Q: What does r²SCAN+SOC give for PtPdAgAl (P4mm)?
A: The calculated VBM–CBM gap is 0.0 eV.

Task: estimate the HSE06+D3(BJ) result for Hf3S3Se2Te (P3m1).
Answer: calculated VBM–CBM gap 0.0 eV

Q: What does DD-r²SCANH give for Ag$_{2}$GaBS$_{4}$ (I$\bar{4}$)?
A: The calculated VBM–CBM gap is 3.1 eV.

Task: estimate the LC-ωPBE result for MgZnSe2 (P-4m2).
Answer: calculated VBM–CBM gap 7.5 eV

Q: What does HSE06 give for Hf$_{2}$ZrTi$_{6}$CN$_{2}$ (Cm)?
A: The calculated VBM–CBM gap is 0.0 eV.

Task: estimate the HSE06 result for BaSr$_{3}$Mg$_{2}$Sb$_{4}$ (Cm).
Answer: calculated VBM–CBM gap 1.4 eV

Q: What does HSE06 give for HfZr$_{5}$N$_{6}$ (P4/mmm)?
A: The calculated VBM–CBM gap is 0.0 eV.

Task: estimate the r²SCAN+SOC result for NbPd (P4/nmm).
Answer: calculated VBM–CBM gap 0.0 eV

Task: estimate the HSE06 result for Ca4TeSF4 (C2/m) (on the lattice of Ca4SeSF4).
Answer: calculated VBM–CBM gap 3.2 eV

Task: estimate the HSE06 result for alpha-PbO2-type MgF$_{2}$.
Answer: calculated VBM–CBM gap 9.7 eV
Experimentally, MgF2 (P42/mnm) has a band gap of 12.4 eV (reflectance).

Q: What does HSE06 give for ordered WGe$_{0.25}$Si$_{1.75}$ (P4mm)?
A: The calculated VBM–CBM gap is 0.0 eV.

Task: estimate the HSE06 result for MgZn4Se5 (I-4).
Answer: calculated VBM–CBM gap 2.6 eV

Q: What does GW (G₀W₀@r²SCAN) give for ZrGe$_{4}$SiN$_{8}$ (R3m)?
A: The calculated VBM–CBM gap is 2.6 eV.

Task: estimate the HSE06 result for K2CdSiSe4 (I-4).
Answer: calculated VBM–CBM gap 3.0 eV

Q: What does HSE06 give for Zn$_{2}$PN$_{3}$ (Cmc2$_{1}$)?
A: The calculated VBM–CBM gap is 4.2 eV.
Measurements on Zn2PN3 (Cmc21) find a band gap of 4.2 eV (powder, N K-edge X-ray emission and absorption spectroscopy).

Q: What does HSE06 give for LaPt$_{2}$Ge$_{2}$ (I4/mmm) (on the lattice of LaFe2Ge2)?
A: The calculated VBM–CBM gap is 0.0 eV.
In the lab, unstrained LaPt2Ge2 (P21/c) shows a band gap of 0 eV (a metal, no gap).